First-principles data

- CeNiSn (P63/mmc), at 1.5 GPa: r2SCAN meta-GGA (remark: doubtful: the gap is so narrow that the bands may be crossed or inverted) calculated smallest direct gap 0.113 eV
- KTaO3 (Pm-3m): GGA-PBEsol lattice constant a 3.990 Å, density 7.006 g/cm³, mean distance to the nearest neighbour 2.160 Å, shortest distance from Ta to its first shell of neighbours 1.995 Å, longest distance from Ta to its first shell of neighbours 1.995 Å; vs lab value: a = 3.99 Å (cubic perovskite), density = 7.012 g/cm³ (cubic perovskite)
- Pb2SnTiO6 (#123): DFT-LDA (remark: doubtful: it includes the strain energy of another functional's geometry) energy of formation -2.2 eV/atom
- Hg7S2Se5 (#160): Stillinger-Weber (force field) elastic constant C44 18.17 GPa, Poisson's ratio (Hill average) 0.339, longitudinal speed of sound in a polycrystal 3.195 km/s, transverse speed of sound in a polycrystal 1.576 km/s, elastic Debye temperature 175.1 K
- Se (#152), -1.5% biaxial strain in the (0001) plane: PET-OMat-S+D3(BJ) (machine-learned potential) energy relative to the unstrained cell 1.163 meV/atom, mean in-plane stress, positive in tension -0.478 GPa
- GeSi3C4 (#156), +1.5% uniaxial strain along [0001], other dimensions held: GFN1-xTB (tight binding) hole mass (harmonic mean over directions) 0.922 m_e, energy relative to the unstrained cell 3.387 meV/atom, uniaxial stress, positive in tension 6.174 GPa
- Li3Pb (#225): GGA-PBEsol density of states within about 0.2 eV of the Fermi level 0.319 states/eV per atom, mean Fermi velocity 8.380 10⁵ m/s
- TaNbAsP (Imm2), at 2.5 GPa: GGA-PBE volume 17 Å³/atom
- HfZrO4 (#115), +2% uniaxial strain along [110]: GW (G₀W₀@PBE) calculated smallest direct gap 5.797 eV
- BaSrZr2O6 (#38), started as Cm: SevenNet-l3i5 (machine-learned potential) volume 15 Å³/atom
- WSeTe, sheet: DFT-LDA (remark: doubtful) ionization energy 5.0 eV
- L12 ScAl3: vdW-DF-C09 volume 17 Å³/atom
- Zr3HfO8 (#25): RPBE calculated band gap 4.2 eV
- MoSeTe (#160): r2SCAN+rVV10 calculated band gap 0.8 eV
- Al6AsSb5 (#8): PBE0 calculated band gap 2.2 eV
- HfZrTi2O8 (#44), +1.6% biaxial strain in the (001) plane: GGA-PBEsol volume 12 Å³/atom
- cubic SrTiO3, +2.4% uniaxial strain along [111]: PBE+U volume 12 Å³/atom; vs lab value: unstrained SrTiO3 (Pm-3m): volume = 11.91 Å³/atom (diffraction)
- GeSiC (Imm2), -1% biaxial strain in the (001) plane: GGA-PBEsol longest distance from C to its first shell of neighbours 2.026 Å, strain normal to the (001) plane 0.973 %
- CdI2-type SnSe2, -1.5% biaxial strain in the (0001) plane: GW (G₀W₀@LDA) calculated band gap 0.8 eV; vs lab value: unstrained SnSe2 (1T layered hexagonal (trigonal), P-3m1): band gap = 1.0 eV (optical absorption)
- Pt2Pd4GeSi2 (Amm2), -1.6% uniaxial strain along [001]: GGA-PBE calculated band gap 0.0 eV
- SnGe3Te4 (C2/m), +1.6% uniaxial strain along [001], other dimensions held: GGA-PBEsol calculated band gap 0.0 eV
- Pb2HfTiO6 (#160), +1.5% biaxial strain in the (11-20) plane: GLLB-SC hole mass (harmonic mean over directions) 0.743 m_e
- ScAsSe2Te, atomically thin sheet: DFT-LDA (remark: doubtful) electron affinity 5.2 eV
- Ba2AgSb (#225), +0.5% biaxial strain in the (110) plane: MACE-MPA-0 (machine-learned potential) (remark: without LO-TO splitting) top optical phonon 90 cm-1